{"compound": "B1 PbSe", "lab value": "a = 6.15 Å (NaCl type)", "method": "PBE", "lattice constant a [Å]": 6.208}
{"compound": "AgAl3", "system": "(100) film, about 10 Å thick ({111} on the underlying cubic axes), with Sn for the outermost Al", "method": "WC", "WF [eV]": 4.07}
{"compound": "HfGeSi4N8", "space_group": "Pm", "method": "LAK", "remark": "doubtful: it includes the strain energy of another functional's geometry", "enthalpy of formation [eV atom⁻¹]": -1.05}
{"compound": "ordered W0.8Mo0.2S2", "space_group": "Cm", "system": "sheet, 1 ML", "method": "HSE06+D3(BJ)-ATM", "calculated lowest direct bandgap [eV]": 2.441}
{"compound": "TaNbS2Se2", "space_group": "P-6m2", "system": "point defect Sc_Nb, 1/4 substitution", "method": "PBE+D3(BJ)", "near-Fermi-level density of states (DOS, window half-width ≈ 0.4 eV) [states/eV per atom]": 0.587}
{"compound": "willemite-II Si3N4", "system": "point defect H_i[0], nitrogen-rich, 28 atoms/cell", "method": "WC", "remark": "doubtful: it includes the strain energy of another functional's geometry", "E_f [eV]": 3.00}
{"compound": "Zr2VN3", "space_group": "P-3m1", "system": "Sn substituting for Zr, 25% Sn", "method": "PBE", "remark": "doubtful", "near-Fermi-level density of states (DOS, window half-width ≈ 0.4 eV) [states/eV per atom]": 0.395}
{"compound": "HfSnO4", "space_group": "Cmmm", "system": "(100) surface, 13.5 Å film", "method": "HSE06@PBE", "calculated lowest direct bandgap [eV]": 3.288}
{"compound": "(001)-oriented NiAl surface", "space_group": "P213", "system": "film thickness 9.3 Å", "lab value": "NiAl (Pm-3m): work function = 4.8 eV (single crystal, (110) face)", "method": "PW91", "WF [eV]": 4.39}
{"compound": "ScAlNb2O8", "space_group": "C222", "method": "r²SCAN", "average distance from Sc to its 6 nearest neighbors [Å]": 2.097}
{"compound": "(100)-oriented YAlSi surface", "space_group": "Cmcm", "system": "film thickness 4.0 Å", "method": "PBE", "remark": "doubtful: it includes the strain energy of another functional's geometry", "E_surf [J m-2]": 1.25}
{"compound": "GeSb2Se2Te2", "space_group": "R3m", "method": "rev-vdW-DF2", "lattice constant a [Å]": 4.161, "c [Å]": 39.89}